Calculated properties

compound; space group; system; measured; theory; remark; calculated band gap [eV]
S3Se5Sn3Zr; P3m1; -; -; rev-vdW-DF2; -; 0.49
Li2RuO3 (lithium ruthenium oxide); C2/m; -; Li2RuO3 (monoclinic dimerized honeycomb (valence bond crystal), P21/m): band gap = 0.11 eV (single crystal, 300 K, infrared reflectance with Tauc-Lorentz fit); DFT (LDA); -; 0.00
BaRh3Zn2 intermetallic; P6/mmm; under biaxial strain of -3.6% in the (0001) plane; -; DFT (r2SCAN); -; 0.00
Pt7Ni5 intermetallic; Pmm2; (010) biaxial strain, ε∥ = +2%, ε⊥ = 0; -; hybrid DFT (HSE06); -; 0.00
GaAlO3; Cmcm; -; GaAlO3 (alloy, R-3c): band gap = 6.45 eV (film, XPS energy-loss onset); hybrid DFT (HSE06); -; 4.59
CrMn3P4 (chromium manganese phosphide); Pm; -; -; DFT-PBEsol; -; 0.00
CoFe intermetallic; P-3m1; -; CoFe (phase not stated): band gap = 0 eV (metallic, no gap); PBEsol+SOC; not the ground state; 0.00
Re3Pt12Co intermetallic; P4/mmm; -; -; r2SCAN+rVV10; -; 0.00
Cd3Hg2ZnTe6 (cadmium mercury zinc telluride); Cm; under biaxial strain of +3% in the (001) plane; -; r2SCAN-L; -; 0.27
HfSbTe4; C2/m; -; -; HSE06+D3(BJ); -; 0.00
C6F8O4; P-1; -1.5% uniaxial strain along [100]; -; B3PW91; -; 4.73
URhIn; P-62m; +0.5% biaxial strain in the (0001) plane; -; DFT-PBEsol; -; 0.00